First-principles data

orthorhombic CuSiSO2 (Pmc21), under 4 GPa pressure / rVV10 / volume 13.5 Å³ per atom
orthorhombic Cs2Pb2I4ClBr (Amm2) / r2SCAN+SOC / volume 45.2 Å³ per atom
orthorhombic In5NAs4 (Imm2) / GFN1-xTB (tight binding) / volume 24.9 Å³ per atom
cubic Ge3N4 (I-43d) / r2SCAN / volume 11.3 Å³ per atom
tetragonal MnPdNi2 (P4/mmm) / HSE06 (remark: doubtful: it relaxed to a cell whose proportions differ from the given one's by over 8%) / volume 13.3 Å³ per atom
L12 TiAl3 (Pm-3m), +1% biaxial strain in the (001) plane / PET-MAD-S 1.6 (machine-learned potential) / volume 15.7 Å³ per atom
KAg2SbSe4 (I-42m), +0.5% biaxial strain in the (100) plane / HISS / volume 29.5 Å³ per atom
tetragonal TiWN2 (I41/amd) / MS1 / volume 9.8 Å³ per atom
rhombohedral ordered BaMg1.5Zn0.5 (R-3m) / LDA / volume 28.8 Å³ per atom
trigonal MgScCu2Ga2 (P-3m1) / r2SCAN+D3(BJ)-ATM+SOC / volume 15.7 Å³ per atom
rhombohedral PtNiGe2Si2 (R-3m) / PBEsol / volume 15.6 Å³ per atom
MgHg3SeTe3 (R3m), -1.6% biaxial strain in the (0001) plane / HSE06 / volume 32.8 Å³ per atom
orthorhombic GeSi2 (Imma), under 4 GPa pressure / r2SCAN / volume 20.1 Å³ per atom
rhombohedral Cd3PbSe4 (R3m) / mBEEF / volume 31.7 Å³ per atom
orthorhombic LaAg2Pt3 (Cmmm) / r2SCAN / volume 19.6 Å³ per atom
orthorhombic Mg3HgSSe3 (Amm2) / SG4 / volume 25.8 Å³ per atom
rhombohedral MgSiO3 (R32), under 6 GPa pressure / PBEsol / volume 8.5 Å³ per atom [observed: MgSiO3 (Pbca) at ambient pressure: volume 10.39 Å³/atom (diffraction)]
rhombohedral GaAl3BSb5 (R3m) / r2SCAN / volume 27.1 Å³ per atom
Ba2Ca2P2O (I4/mmm) / r2SCAN / volume 25.8 Å³ per atom
ZrWS2Te2 (P3m1) / rev-vdW-DF2 / volume 23.9 Å³ per atom
rhombohedral Ni4Au (R-3m), under 2 GPa pressure / HSEsol (remark: doubtful: the cell isn't fully relaxed) / volume 12.3 Å³ per atom
L12 Pt3Ag, uniaxial [001] strain of -1.6% / LDA / volume 14.9 Å³ per atom [observed: unstrained Pt3Ag (Pm-3m): volume 14.83 Å³/atom (diffraction)]
trigonal Ir2Ni (P-3m1), uniaxial [11-20] strain of +2% / HISS / volume 13.5 Å³ per atom
monoclinic ordered BeTe0.5S0.5 (P2/m) / r2SCAN+D3(BJ) / volume 19.4 Å³ per atom